Calculated properties

- SiP (silicon phosphide) in #12, uniaxial strain ∥ [010]: +3%, transverse dimensions constant: r²SCAN+D3(BJ) (remark: without LO-TO splitting) maximum zone-center phonon frequency (no LO-TO splitting) 548 1/cm; vs experimental value: unstrained SiP (Cmc21): highest zone-centre phonon 554 cm⁻¹ (polarised Raman)